Measurements on bulk VOCl (orthorhombic layered oxyhalide (FeOCl type), Pmmn) find a band gap of 2.0 eV (optical absorption). When a sheet of orthorhombic VOCl (Pmmn, orthorhombic) (1-layer-thick film) is calculated with HSE06, the calculated energy gap is 2.45 eV. We ran r2SCAN+D3(BJ) on monoclinic Sn2S2SeTe (Pm, monoclinic) and found that its unit cell dimension a is 6.232 Å, its length of lattice vector b is 3.826 Å, its unit-cell parameter c is 6.602 Å, its density ρ is 5.361 g cm⁻³, its average nearest-neighbor distance is 2.673 Å and its lattice angle β of the conventional cell is 90.15 degrees. We ran HSE12s on orthorhombic Sc4Li2AlGa3 (Amm2, orthorhombic) and found that its volume per atom is 19.6 Å^3/atom. We ran HISS on monoclinic Au8Ag3(100) (C2/m, monoclinic) (13.2 Å thick) and found that its density of electronic states g(E) within roughly 0.2 eV on either side of the Fermi level is 0.206 states/eV per atom.